DFT results

La2RuAlO6 [I4/m], +2.4% uniaxial strain along [001]; r²SCAN; total magnetic moment per atom 0.1 Bohr magnetons per atom
KLaTi2O6 [I-42m], +1.6% biaxial strain in the (001) plane; GGA-PBE; strain along the (001) plane normal -1.147 %
HfTiWN3 [P3m1]; GGA-PBEsol; V/N 10 Å³/atom
MgY2Ge2 [P4/mbm]; GGA-PBE; electronic density of states near the Fermi level (within about 0.2 eV) 0.285 states/eV per atom
Ga4Se3S [P3m1], +2% (0001) biaxial strain, out-of-plane dimension fixed; PBE+D3(BJ); average nearest-neighbor distance 2.461 Å; shortest Ga–X distance (X in the first shell) 2.418 Å; longest center-to-vertex distance in the Ga coordination polyhedron 2.494 Å
C15 ScAl2 [Fd-3m], +1.5% biaxial strain in the (001) plane; PET-OMat-S (machine-learned potential) (remark: without LO-TO splitting); highest phonon wavenumber at q = 0 (without LO–TO splitting) 444 cm⁻¹
wurtzite CdSe [P63mc]; GGA-PBE; theoretical minimum direct band gap 0.652 eV [experiment: band gap 1.7 eV (hexagonal)]
KAgBrI [R3m]; PBE+D3(BJ); V/N 32 Å³/atom
AgBi2S3Br [P21/m], [100] axis strained uniaxially by +1.2%; MS2; theoretical band-gap energy 0.8 eV
ErPrCo17 [R3m]; GGA-PBE; lattice parameter a 8.328 Å; c-axis lattice parameter 12.12 Å
Hf4Mo2BN [P-3m1]; GGA-PBE; formation energy per atom -0.3 eV per atom
Fe3PtNi8 [Pmmm], +3% biaxial strain in the (001) plane; GGA-PBEsol; V/N 11 Å³/atom
In2GaV2Sb5 [Imm2]; GGA-PBE; electronic density of states near the Fermi level (within about 0.2 eV) 0.375 states/eV per atom; spin polarisation near the Fermi level 99.17 %; highest spin magnetic moment among all atomic sites 1.989 μ_B
WCrO4 [Cmmm], +1.5% uniaxial strain along [001]; RPBE; electronic density of states near the Fermi level (within about 0.4 eV) 0.197 states/eV per atom; highest spin magnetic moment among all atomic sites 2.673 μ_B
TiVO4 [I-4m2]; optB88-vdW (remark: doubtful: it includes the strain energy of another functional's geometry); formation energy per atom -3.0 eV per atom
TiW4 [R-3m]; SCAN; electronic density of states near the Fermi level (within about 0.2 eV) 0.440 states/eV per atom
NaCrWS4 [P2/m]; GGA-PBE; calculated density 4.594 g/cm3; average nearest-neighbor distance 2.459 Å; lattice parameter a 5.747 Å; b-axis length 3.387 Å; c-axis lattice parameter 7.419 Å; conventional unit-cell parameter β 104.4 degrees
orthorhombic YCrO3, ε_biax = -1% in the (100) plane; GGA-PBEsol (remark: not the ground state); highest spin magnetic moment among all atomic sites 2.978 μ_B [experiment: unstrained YCrO3 (orthorhombic perovskite, Pnma): ordered moment 2.45 μB (for Cr, 12 K, neutron powder diffraction)]
HfZr2NbO8 [Pmm2], +3% uniaxial strain along [100], other dimensions held; GGA-PBEsol; strain energy 11.12 meV atom⁻¹; uniaxial stress (+ tensile, − compressive) 10.94 GPa
Pb3Ti2SnO9 [P4mm], -1.5% biaxial strain in the (001) plane; HSE; theoretical band-gap energy 2.9 eV
Sc3Ga2N5 [C2/m], -2.25% (001) biaxial strain, out-of-plane dimension fixed; MACE-MPA-0+D3(BJ) (machine-learned potential); strain energy 18.79 meV atom⁻¹; average in-plane stress (tensile positive) -13.55 GPa
SnO2 [P6222], under 6 GPa; GGA-PBE; lattice parameter a 5.262 Å; c-axis lattice parameter 7.307 Å; calculated density 4.284 g/cm3; average nearest-neighbor distance 1.936 Å; d_min(Sn–any atom) 1.936 Å [experiment: SnO2 (cassiterite, P42/mnm) at ambient pressure: density 6.95 g/cm³ (single crystal)]
2H-WSe2 [P63/mmc]; r2SCAN+rVV10; theoretical band-gap energy 1.1 eV [experiment: band gap 1.2 eV (2H, bulk, indirect)]
BaSrTi2O6 [Pm], under 6 GPa; GW (G0W0@PBE) (remark: doubtful: the cell may not be fully relaxed); theoretical minimum direct band gap 3.595 eV [experiment: BaSrTi2O6 (alloy, Pm-3m): smallest direct gap 3.96 eV (film, optical transmittance)]
ScYLu2O6 [R32]; MACE-MPA-0 (machine-learned potential); V/N 14 Å³/atom
Cd3HgS2Se2 [Pmm2], ε_biax = +0.75% in the (100) plane; GGA-PBEsol; lattice parameter a 4.189 Å; b-axis length 4.255 Å; c-axis lattice parameter 11.98 Å; calculated density 5.908 g/cm3; average nearest-neighbor distance 2.573 Å; shortest Hg–X distance (X in the first shell) 2.569 Å
WMo2VSe8 [Pm]; r2SCAN+D3(BJ); V/N 20 Å³/atom
Na2Pt [P63/mmc], +1.5% (10-10) biaxial strain, out-of-plane dimension fixed; HSE (remark: doubtful: the step to a band edge, which was taken from another method's bands, may not hold here); theoretical band-gap energy 0.0 eV
ε-FeSi [P213], +2% biaxial strain in the (111) plane; SevenNet-l3i5 (machine-learned potential); strain energy 8.502 meV atom⁻¹; average in-plane stress (tensile positive) 5.982 GPa
BaZnO2 [P3m1], under 0.5 GPa; rigid-ion Morse (force field) (remark: doubtful: it relaxed to a cell whose proportions differ from the given one's by over 8%); elastic modulus C11 22.74 GPa; elastic modulus C12 66.24 GPa; elastic modulus C13 42.91 GPa; elastic modulus C33 183.0 GPa; elastic modulus C44 -163.3 GPa
AlBP2 [P-3m1]; PBE+D3(BJ); calculated density 2.757 g/cm3; average nearest-neighbor distance 2.090 Å; lattice parameter a 3.251 Å; ⟨d_NN⟩ (P site, 3-fold coordination) 2.134 Å
SnSiO4 [P63mc]; LDA+U; theoretical band-gap energy 2.8 eV